DFT results

## CsKPb2I6 (space group P4/mmm)
GGA-PBE results
harmonic average of the effective mass of holes over crystal directions: 0.111 m_0

## γ-nickel
GGA-PBE results
volume per atom: 11 Å^3/atom
lab value: volume 10.94 Å³/atom (diffraction)

## W2Mo5N7 (space group P-6m2), +3% biaxial strain in the (0001) plane
PET-MAD-S 1.6 (machine-learned potential) results
volume per atom: 11 Å^3/atom

## SrPbTi2O6 (space group P4mm)
GGA-PBEsol results
remark: doubtful: the cell is unstable against strain in DFT
elastic constant C11: 313.5 GPa
elastic constant C12: 98.52 GPa
elastic constant C13: 87.95 GPa
elastic constant C33: 133.1 GPa
elastic constant C44: -141.1 GPa

## GeSi5N8 (space group I-4), +0.8% biaxial strain in the (001) plane
HSE06@PBE results
calculated band gap: 5.1 eV

## sodium hydroxide (space group #57)
SevenNet-l3i5+D3(BJ) (machine-learned potential) results
volume per atom: 10 Å^3/atom
lab value: NaOH (P21/m): volume 10.98 Å³/atom (diffraction)

## ordered Mg0.5Cd0.5Te (space group #115), +2.4% axial strain in the [001] direction
PBE+D3(BJ) results
wavenumber of the lowest-lying optical phonon at the Brillouin zone centre (negative if imaginary): 37.44 cm-1

## ReGe2 (space group #12)
GGA-PBE results
volume per atom: 17 Å^3/atom